Pt3Cu2Ga (space group P2/m) was studied in optB86b-vdW, where its D(E) averaged from about 0.4 eV below to about 0.4 eV above EF equals 0.395 states/eV per atom.
SnGe3Te4 (space group P3m1) was studied in rVV10, where its D(E) averaged from about 0.4 eV below to about 0.4 eV above EF equals 0.128 states/eV per atom, its Voigt–Reuss–Hill shear modulus equals 9.45 GPa, its Hill-averaged Young's modulus equals 24.60 GPa, its elastic constant C11 equals 45.92 GPa, its elastic constant C12 equals 17.24 GPa and its elastic constant C13 equals 9.91 GPa. Measurements on SnGe3Te4 (alloy, R3m) find a shear modulus of 16.5 GPa (resonant ultrasound spectroscopy at room temperature) and a Young's modulus of 42.9 GPa (resonant ultrasound spectroscopy at room temperature).
Within r2SCAN+SOC, CdTi2 (space group Fmmm) is found to have a D(E) averaged from about 0.4 eV below to about 0.4 eV above EF of 0.680 states/eV per atom.
Zr3SnSTe7 (space group P3m1) (-3.6% isotropic strain within the (0001) plane) was studied in DFT-LDA, where its D(E) averaged from about 0.4 eV below to about 0.4 eV above EF equals 0.422 states/eV per atom.
Ru2W5MoC2N2 (space group C2) was studied in SOGGA, where its D(E) averaged from about 0.4 eV below to about 0.4 eV above EF equals 0.492 states/eV per atom and its energy of mixing ΔE_mix (reference states: Mo3RuCN and W3RuCN, both in space group Imm2) equals -7.244 meV per atom.
Within HSE06 hybrid DFT, HfHgLaAs3 (space group P21/m) is found to have a D(E) averaged from about 0.4 eV below to about 0.4 eV above EF of 0.187 states/eV per atom.
Within MS-B86bl, TiYB4 (space group Pmmm) is found to have a D(E) averaged from about 0.4 eV below to about 0.4 eV above EF of 0.233 states/eV per atom.
Within WC, Cu2Nb (space group P6/mmm) is found to have a D(E) averaged from about 0.4 eV below to about 0.4 eV above EF of 0.382 states/eV per atom.
Within r2SCAN meta-GGA, ZnSc3C (space group Pm-3m) is found to have a D(E) averaged from about 0.4 eV below to about 0.4 eV above EF of 0.859 states/eV per atom and a maximum zone-centre vibrational frequency of the computational cell of 525.5 1/cm.
Within DFT-LDA, Ti2Mo2S5Se3 (space group P3m1) (+3.38% shear strain between [11-20] and [1-100]) is found to have a D(E) averaged from about 0.4 eV below to about 0.4 eV above EF of 0.300 states/eV per atom, an E(ε) − E(0) of 3.728 meV per atom and a shear component of the stress tensor of 1.863 GPa.
Sn2AuInCu2 (space group P-4m2) was studied in LAK, where its D(E) averaged from about 0.4 eV below to about 0.4 eV above EF equals 0.300 states/eV per atom.
Within r2SCAN+D3(BJ)-ATM+SOC, Ti2SnZrTe8 (space group C2/m) is found to have a D(E) averaged from about 0.4 eV below to about 0.4 eV above EF of 0.413 states/eV per atom.
Within WC, V3TaHf2C4 (space group C2) is found to have a D(E) averaged from about 0.4 eV below to about 0.4 eV above EF of 0.375 states/eV per atom.
Within optB86b-vdW+U, Fe4LaCa3C4 (space group I4mm) is found to have a D(E) averaged from about 0.4 eV below to about 0.4 eV above EF of 0.778 states/eV per atom.
Cd4Sr2Ba2Si3Ge (space group I4mm) (lattice parameters set to Ba2Sr2Mg4Si3Ge values) was studied in DFT-LDA, where its D(E) averaged from about 0.4 eV below to about 0.4 eV above EF equals 0.255 states/eV per atom.
Within HSE12s, B2 AlY is found to have a D(E) averaged from about 0.4 eV below to about 0.4 eV above EF of 0.340 states/eV per atom.